CoO$_3$Sn (R-3, rhombohedral) by HSE06 hybrid DFT → calculated band-gap energy 2.8 eV
As$_2$La$_4$PSb (Cmmm, orthorhombic), -0.75% biaxial strain in the (001) plane by TM → calculated band-gap energy 0.0 eV
Mg4In3Sn (P4/mmm) by AM05 → calculated band-gap energy 0.0 eV
Rh3Cu2 (R-3m) by HSE06 hybrid DFT → calculated band-gap energy 0.0 eV
Nb$_{11}$W (Immm, orthorhombic), -0.75% uniaxial strain along [010] by r2SCAN meta-GGA → calculated band-gap energy 0.0 eV
NiO (I4/mmm, tetragonal), spins parallel by PBEsol+U+SOC → calculated band-gap energy 2.2 eV [measured: NiO (phase not stated): band gap = 3.6 eV (approximate, p-type)]
PoSe$_2$ (R-3m, rhombohedral), +3% uniaxial strain along [1-100] by rev-vdW-DF2 (remark: doubtful: the gap is so narrow that the bands may be crossed or inverted) → calculated band-gap energy 0.1 eV
AsPt$_2$Sr (I-42d, tetragonal) by HSEsol+SOC → calculated band-gap energy 0.0 eV
As$_2$CdNa$_4$ (R-3m, rhombohedral) by DD-RSH-CAM → calculated band-gap energy 1.4 eV
alpha-tetrathiafulvalene (C$_6$H$_4$S$_4$) (P2$_1$/c, monoclinic), +1.5% biaxial strain in the (001) plane by HSE06+D3(BJ) → calculated band-gap energy 2.3 eV
HgMg$_2$SSe$_2$ (Cmc2$_1$, orthorhombic), on the lattice of Cd2HgSSe2 by SCAN0 → calculated band-gap energy 3.1 eV
S$_2$SeSnZn$_2$ (C2/m, monoclinic), on the lattice of SnNi2SeS2 by DFT (PBEsol) → calculated band-gap energy 0.0 eV
Cd4ZnS5 (R3m), +0.8% biaxial strain in the (0001) plane by DFT (PBEsol) → calculated band-gap energy 1.1 eV
MgPb$_2$S$_4$Sn (Pmm2, orthorhombic) by MS2 → calculated band-gap energy 0.0 eV
PtCu3 (P4/nmm), -1.2% biaxial strain in the (001) plane by TM → calculated band-gap energy 0.0 eV [measured: unstrained PtCu3 (disordered fcc (A1), Fm-3m): band gap = 0 eV (metallic, no gap)]
N$_5$Nb$_6$O (I4/mmm, tetragonal) by r2SCAN meta-GGA → calculated band-gap energy 0.0 eV
OPt (P4$_2$/m, tetragonal) by HSE06 hybrid DFT (remark: doubtful) → calculated band-gap energy 0.5 eV [measured: OPt (phase not stated): band gap = 1.3 eV (anodic passive film on the metal)]
Li$_2$Pt$_3$Ti (Cmmm, orthorhombic), on the lattice of TiPt3Au2 by r2SCAN+SOC → calculated band-gap energy 0.0 eV
ScH3 (R-3c), at 10 GPa by r2SCAN meta-GGA → calculated band-gap energy 0.0 eV
Se$_3$SnSr (Pm-3m, cubic) by HSE06 hybrid DFT → calculated band-gap energy 0.0 eV
As$_3$B$_5$PSb (R3m, rhombohedral), -0.5% biaxial strain in the (0001) plane by HSE06 hybrid DFT → calculated band-gap energy 1.0 eV
Cs$_2$F$_6$LiN (Fm-3m, cubic), at 9 GPa by HSE06 hybrid DFT → calculated band-gap energy 4.1 eV
Ge$_2$Mn (I4/mcm, tetragonal) by HISS → calculated band-gap energy 0.0 eV
Br$_3$Zn (C2, monoclinic) by r2SCAN meta-GGA → calculated band-gap energy 2.5 eV
Co$_4$GePd$_4$Si$_3$ (I4mm, tetragonal) by HISS → calculated band-gap energy 0.0 eV
double perovskite Ba$_2$MoNiO$_6$ (Fm-3m, cubic) by PBEsol+DMFT (remark: not the ground state) → calculated band-gap energy 2.0 eV
CMo$_2$ (Pbcn, orthorhombic), +1.5% biaxial strain in the (100) plane by HISS → calculated band-gap energy 0.0 eV [measured: unstrained CMo2 (Pbcn): band gap = 0 eV (a metal, no gap)]
8H-CSi by CAM-B3LYP → calculated band-gap energy 5.9 eV [measured: band gap = 2.86 eV (8H, indirect, exciton gap)]
Ca$_2$HfO$_6$Ti (I4/m, tetragonal), +2.4% uniaxial strain along [100], other dimensions held by HSE06 hybrid DFT → calculated band-gap energy 4.5 eV
F$_6$NiPt (R-3, rhombohedral) by HSE06 hybrid DFT → calculated band-gap energy 4.4 eV
MgGeP2 (I-42d), +3% biaxial strain in the (001) plane, other dimensions held by HSE06 hybrid DFT → calculated band-gap energy 2.1 eV [measured: unstrained MgGeP2 (sphalerite, F-43m): band gap = 2.0 eV]
Cr$_8$Nb$_3$Zn (P3m1, trigonal) by HSE06 hybrid DFT → calculated band-gap energy 0.0 eV